[DFT-r2SCAN] Nb2TiMo [F-43m]: elastic constant C44 = 21.31 GPa, Voigt-Reuss-Hill Poisson ratio ν_VRH = 0.416, aggregate compressional wave velocity V_P = 5.232 km/s, speed of sound (shear waves, polycrystal) = 1.983 km/s, Debye temperature derived from elastic moduli = 260.9 K; vs measured: Nb2TiMo (alloy, Im-3m): Debye temperature 322 K (calorimetric, T^3 term of low-temperature heat capacity)